Task: estimate the DFT (r2SCAN) result for AlNbO4 (aluminum niobate) (space group I-4m2) (initialized in the I-4m2 phase).
Answer: average volume per atom 11.4 Å³/atom

Task: estimate the DFT (PBEsol) result for FeCo2PdN (space group P4/mmm).
Answer: electronic density of states near the Fermi level (within about 0.2 eV) 0.913 states/eV per atom, spin polarization near EF -60.94 %, Voigt–Reuss–Hill shear modulus 109.6 GPa, Young's modulus (Voigt–Reuss–Hill average) 284.9 GPa, second-order elastic constant C11 431.1 GPa and second-order elastic constant C12 152.9 GPa

Q: What does hybrid DFT (HSE06) give for Cs2MgGeTe4 (space group I-42m)?
A: The calculated smallest direct gap is 2.008 eV.

Measurements on AgAlTe2 (I-42d) find a band gap of 2.27 eV (300 K, room-temperature measurement quoted from Tell et al.).
Q: What does rVV10 give for AgAlTe2 (silver aluminum telluride) (space group P-4m2)?
A: The calculated smallest direct gap is 0.314 eV.